Calculations on Cu3AsSe4 in I-42m, tetragonal with PBEsol (remark: without LO-TO splitting) yield an ω_max(Γ) of 224 cm^-1.
Calculations on La2O2Te (lanthanum oxytelluride) in P-3m1, trigonal with SevenNet-l3i5 (machine-learned potential) (remark: without LO-TO splitting) yield an ω_max(Γ) of 353 cm^-1.
Calculations on Cu2Al3 in P-3m1 (-1% uniaxial strain along [11-20]) with EAM (force field) (remark: without LO-TO splitting) yield an ω_max(Γ) of 412 cm^-1.
Calculations on Sc2PbS4 in R-3m with r2SCAN+D3(BJ) (remark: without LO-TO splitting) yield an ω_max(Γ) of 313 cm^-1.
Calculations on Ga2S3 (gallium(III) sulfide) in C2/m, monoclinic with LDA (remark: without LO-TO splitting) yield an ω_max(Γ) of 411 cm^-1. When Ga2S3 (Cc) is measured, the highest zone-centre phonon is 411 cm⁻¹ (powder, infrared spectroscopy).
Calculations on InYNa2O4 in P2/m, monoclinic with r2SCAN+D3(BJ) (remark: without LO-TO splitting) yield an ω_max(Γ) of 530 cm^-1.
Calculations on La2CdSiO6 in R-3, rhombohedral with HSE06 (remark: without LO-TO splitting) yield an ω_max(Γ) of 740 cm^-1.
Calculations on Al3P2As in P-4m2, tetragonal with r2SCAN (remark: without LO-TO splitting) yield an ω_max(Γ) of 475 cm^-1.
Calculations on SnKFI2 in P21/m, monoclinic with rVV10 (remark: without LO-TO splitting) yield an ω_max(Γ) of 369 cm^-1.
With r2SCAN, we obtain for CdMg3SeTe3 in P3m1 (remark: without LO-TO splitting) an ω_max(Γ) of 302 cm^-1.
Calculations on GaIr3Ti2 in P4/mmm, tetragonal with PBEsol (remark: without LO-TO splitting) yield an ω_max(Γ) of 271 cm^-1.
Calculations on CuNiTe in F-43m, cubic (at 5 GPa) with r2SCAN (remark: without LO-TO splitting) yield an ω_max(Γ) of 237 cm^-1.